First-principles data

We ran r²SCAN on LiBa3Ir2O9 (space group P63/mmc) and found that its enthalpy of formation is -2.01 eV/atom. When Li5GaGe2O8 (space group Pc) is calculated with r²SCAN, the calculated band gap is 3.84 eV. When Nb5In2 (space group C2/m) is calculated with r²SCAN+rVV10, the atomic volume is 18.8 Å^3/atom. When orthorhombic Zn2MgO3 (space group No. 71) is calculated with HSE, the calculated band gap is 2.09 eV. Experimentally, Zn2MgO3 (alloy, P63mc) has a band gap of 3.99 eV (film, optical transmission). We ran r²SCAN on the rhombohedral SnIn15O24(0001) surface (space group No. 148) and found that its work function φ is 4.18 eV. We ran PET-MAD, on structures that it relaxed and DFT didn't on the trigonal Ni2CaLiGe2(0001) surface (space group No. 164) (remark: on the Ca side of (0001), next to Ca and Ni) and found that its MLIP energy of adjacent coadsorbed H2 fragments (MLIP-relaxed structures) is -0.73 eV. We ran GGA-PBEsol on tetragonal AlTa8 (space group No. 139) and found that its enthalpy of formation is -0.03 eV/atom. When gallium dissolved at low concentration in cubic MoW3 (space group No. 225) is calculated with r²SCAN, the E_sol(Ga) is 0.36 eV, the Ga dissolution enthalpy under solute-saturated conditions is 1.06 eV, the misfit volume of Ga is -1.3 Å³ and the Ga–vacancy binding energy is 0.30 eV. We ran r²SCAN on the hexagonal Ba2Ge5Si3O18(10-12) surface (space group No. 174) (remark: may be polar) and found that its surface formation energy is 1.25 J/m2. We ran HSE on Sr2GeSe4 (space group Ama2) and found that its calculated direct band gap is 2.75 eV and its calculated fundamental gap including spin–orbit effects is 2.64 eV. As measured, Sr2GeSe4 (Ama2) has a band gap of 2.0 eV (optical). When monoclinic Cr2FeLi3O6 (space group No. 12) is calculated with r²SCAN, the atomic volume is 8.8 Å^3/atom. We ran r²SCAN+rVV10 on trigonal CdPb2I6 (space group No. 162) and found that its calculated band gap is 2.57 eV.